| formula | space group | system | experimental value | functional | theoretical energy band gap [eV] |
|---|---|---|---|---|---|
| rhombohedral CdPb3S2Se2 | #166 | (11-20)-oriented surface, 6.2 Å film | - | HISS+SOC | 0.70 |
| tetragonal CuY2O4 | #139 | - | - | PBEsol+DMFT | 0.00 |
| trigonal ZnRhTi | #164 | - | - | HSE06 hybrid DFT | 0.00 |
| rhombohedral TiTa3C4 | #166 | (11-20)-oriented surface, 4.7 Å film | - | HSE06 hybrid DFT | 0.00 |
| cubic ZnCu2Zr | #225 | (110)-oriented surface, 8.7 Å film | - | HSE06 hybrid DFT | 0.00 |
| rhombohedral CdNa4As2 | #166 | (11-20)-oriented surface, 12.8 Å film | - | r2SCAN meta-GGA | 0.66 |
| rhombohedral BiSn3Te4 | #166 | (10-10)-oriented surface, 5.3 Å film | - | HSE06 hybrid DFT | 0.00 |
| rhombohedral Ga2ZnAg4Ca | #166 | (10-10)-oriented surface, 6.4 Å film | - | HISS | 0.00 |
| InAuMg | - | (110) surface slab, about 9 Å thick, with Ag for the outermost Au | - | HSE06 hybrid DFT | 0.00 |
| monoclinic Ni5Pd2Pt2 | #12 | (001)-oriented surface, 11.0 Å film | - | HISS | 0.00 |
| trigonal Al3NiCo2 | #156 | (11-20)-oriented surface, 4.0 Å film | - | HSE06 hybrid DFT | 0.00 |
| triclinic InSeO3F | #2 | - | - | DFT (PBEsol) | 3.18 |
| cubic SnF3 | #225 | (001)-oriented surface, 8.7 Å film | - | HSE06 hybrid DFT | 5.09 |
| monoclinic Zn2Pd3O8 | #12 | - | - | r2SCAN+rVV10 | 1.20 |
| tetragonal Rh5ScMg4 | #123 | (110)-oriented surface, 8.8 Å film | - | HSE06 hybrid DFT | 0.00 |
| tetragonal Pt4RhV5 | #123 | (110)-oriented surface, 5.7 Å film | - | HSE06 hybrid DFT | 0.00 |
| Al3GaSb2As2 | Cmm2 | - | - | DFT (PBEsol) | 0.39 |
| TiWSi | Pnma | - | - | TM | 0.00 |
| antifluorite Mg2Si | - | (111)-oriented surface, 7.3 Å film | bulk Mg2Si (Fm-3m): band gap = 0.77 eV (extrapolated to 0 K) | HSE06@PBE | 1.20 |
| NiAs-type CoS | - | (10-10)-oriented surface, 14.3 Å film | - | HISS | 0.00 |
| rhombohedral Pb2SBr2 | #166 | - | - | HSE06 hybrid DFT | 2.11 |
| wolframite-type WFeO4 | - | (001)-oriented surface, 7.4 Å film | - | r2SCAN+rVV10 | 0.33 |
| tetragonal Cd2SeTe | #129 | (100)-oriented surface, 8.3 Å film | - | sX-LDA | 1.39 |
| In3GaAl4As8 | Pm | - | - | r2SCAN50 | 3.68 |
| hexagonal Sn2Al3RhLa3 | #189 | - | - | HSE06 hybrid DFT | 0.00 |
| tetragonal GaCd2AgSe4 | #121 | (100)-oriented surface, 6.0 Å film | bulk GaCd2AgSe4 (phase not stated): band gap = 1.74 eV (77 K, approximate value) | HISS | 2.44 |
| orthorhombic GaZn2NO2 | #36 | - | - | M06 | 3.21 |
| tetragonal Ga2Rh2ZrHfMg2 | #115 | - | - | HSE06 hybrid DFT | 0.00 |
| monoclinic SnZrS4 | #12 | - | - | rev-vdW-DF2 | 0.96 |
| hexagonal PtSc6Se2 | #189 | - | - | HSE06 hybrid DFT | 0.00 |
| NaH3Si2O6 | Fdd2 | - | - | DD-r2SCANH | 9.76 |
| MoWGe2 | - | (11-20) surface slab, about 10 Å thick, with C for the outermost Ge | - | HSE06 hybrid DFT | 0.00 |